Calculated properties

Formula	Symmetry	System	Method	Remark	Result	experiment
V3Cr3RhGa	R3	on the lattice of V3Mo3RhGa	optB86b-vdW	doubtful	average DOS within approximately ±0.2 eV of the Fermi level 1.144 states/eV per atom; electron spin polarization in an energy window around E_F -0.23 %; max. atomic spin moment m_s 1.330 μB	-
CH7N7O4	Pc	at 2 GPa	PET-OMAD-S+D3(BJ) (machine-learned potential)	-	cell volume per atom 8.0 Å³ per atom	CH7N7O4 (Pc) at ambient pressure: volume = 9.59 Å³/atom (293 K, diffraction)
CuO₂Zn	P3m1	-	r2SCAN meta-GGA	-	cell volume per atom 11.6 Å³ per atom	-
Sr2BiTaO6	Amm2	on the lattice of Ba2BiTaO6	HSE06@PBE	-	calculated minimum vertical band gap 2.606 eV	-
C₅OsSe₅	C2/c	-	r2SCAN+rVV10	-	cell volume per atom 25.5 Å³ per atom	-
Cu₂GaMn	Fm3̄m	-	r2SCAN-L	-	cell volume per atom 13.0 Å³ per atom	-
AuCuO	P2₁/m	-1% biaxial strain in the (100) plane	HSEsol	-	calculated energy band gap 1.42 eV	-
CrV	Imma	-	HSE06 hybrid DFT	-	bulk modulus K 247 GPa	-